Calculated properties

We ran PET-OMat-S (machine-learned potential) on Ga2Al3As3Sb2 (R3m) and found that its formation energy is -0.26 eV/atom.
We ran GGA-PBEsol on tetragonal Ge2N4Si (I-42d) and found that its formation energy is -0.45 eV/atom.
We ran GGA-PBE on orthorhombic ordered Hf0.25Zr0.75C (Cmmm) and found that its formation energy is -0.94 eV/atom.
We ran optB88-vdW on monoclinic CHf3N2 (P21/m) (remark: doubtful: it includes the strain energy of another functional's geometry) and found that its formation energy is -1.81 eV/atom.
When trigonal ordered Ga0.5Al0.5N (P3m1) is calculated with r2SCAN+rVV10 (remark: doubtful: it includes the strain energy of another functional's geometry), the formation energy is -1.22 eV/atom.
We ran SevenNet-0 (machine-learned potential) on cubic ordered Cd0.75Zn0.25Te (P-43m) and found that its formation energy is -0.48 eV/atom.
We ran SevenNet-l3i5 (machine-learned potential) on Sc3AlN4 (C2/m) and found that its formation energy is -1.70 eV/atom.
We ran GGA-PBEsol on tetragonal copper silver indium selenide (CuAgIn2Se4) (I-4) and found that its formation energy is -0.39 eV/atom.
We ran GGA-PBEsol on monoclinic intermetallic Ni3Zn2Sn2 (C2/m) and found that its formation energy is -0.15 eV/atom.
We ran r²SCAN on Au2Ag7Sn3 (Amm2) (remark: doubtful: it includes the strain energy of another functional's geometry) and found that its formation energy is 0.11 eV/atom.
We ran LDA on A15 Nb3Ga (Pm-3n) and found that its formation energy is -0.21 eV/atom.
We ran PET-OMat-S (machine-learned potential) on rhombohedral gallium sulfide (Ga2S3) (R-3c) and found that its formation energy is -0.48 eV/atom. Measurements on Ga2S3 (Cc) find a formation enthalpy of -516 kJ/mol, or -1.07 eV/atom (298 K, thermochemical tables).
We ran GGA-PBE on Zr2CoFeIn (Cmmm) and found that its formation energy is -0.26 eV/atom.
When hexagonal intermetallic TiNiGa (P-62m) is calculated with GGA-PBEsol, the formation energy is -0.60 eV/atom.
We ran LDA on rhombohedral sodium chromium selenide (NaCrSe2) (R-3m) (remark: doubtful: it includes the strain energy of another functional's geometry) and found that its formation energy is -0.75 eV/atom.
We ran GGA-PBEsol on trigonal intermetallic Ru3Ti2Al (P-3m1) and found that its formation energy is -0.77 eV/atom.
We ran r²SCAN on Ag2CO3 (P63/mmc) and found that its formation energy is -0.77 eV/atom. As measured, Ag2CO3 (P21/m) has a formation enthalpy of -120.9 kcal/mol, or -0.8738 eV/atom (298 K).
When cubic intermetallic Ti8Mn4Be3Os (Pm-3m) is calculated with GGA-PBEsol (remark: doubtful: it includes the strain energy of another functional's geometry), the formation energy is -0.27 eV/atom.
When orthorhombic ordered Ge0.5Si0.5O2 (Cmmm) is calculated with rev-vdW-DF2 (remark: doubtful: it includes the strain energy of another functional's geometry), the formation energy is -2.31 eV/atom.
When tetragonal ordered Ta0.75Nb0.25SiC2 (I-4m2) is calculated with PET-OMat-S (machine-learned potential), the formation energy is 0.17 eV/atom.
We ran optB88-vdW on Ge2SnN4 (Pm) (remark: doubtful: it includes the strain energy of another functional's geometry) and found that its formation energy is 0.04 eV/atom.
We ran GGA-PBE on cubic intermetallic KIn3 (Fm-3m) (remark: doubtful: it includes the strain energy of another functional's geometry) and found that its formation energy is -0.01 eV/atom.
We ran r²SCAN on cubic calcium zinc oxide (Ca3ZnO4) (P-43m) and found that its formation energy is -2.61 eV/atom.
We ran PBE+D3 on beta-MgCl2 (P-3m1) and found that its formation energy is -2.04 eV/atom. In the lab, MgCl2 (chlormagnesite, R-3m) shows a formation enthalpy of -641.3 kJ/mol (298.15 K).
We ran LDA on cubic O3Pa2S (Pn-3m) (remark: doubtful: it includes the strain energy of another functional's geometry) and found that its formation energy is -2.99 eV/atom.
We ran GGA-PBEsol on PtPdSi2 (Pmc21) and found that its formation energy is -0.68 eV/atom.
When a nanosheet of cadmium lead tin chloride (CdPbSn2Cl8) is calculated with GGA-PBE, the formation energy is -1.07 eV/atom.
When monoclinic palladium phosphide (PdP2) (C2/c) is calculated with WC (remark: doubtful: it includes the strain energy of another functional's geometry), the formation energy is -0.48 eV/atom.
When Y2TaNbO8 (P1) is calculated with LDA (remark: doubtful: it includes the strain energy of another functional's geometry), the formation energy is -3.55 eV/atom.
We ran PBE+D3(BJ) on Sr2CuO4 (I4/mmm) (remark: doubtful: it includes the strain energy of another functional's geometry) and found that its formation energy is -1.89 eV/atom.
When ilmenite-type NaNbO3 (R-3) is calculated with LDA, the formation energy is -2.90 eV/atom. When NaNbO3 (Pbcm) is measured, the formation enthalpy is -1315.9 kJ/mol (298 K).
We ran MACE-MPA-0 (machine-learned potential) on tetragonal Ga3S4Sb (I4/mmm) and found that its formation energy is -0.29 eV/atom.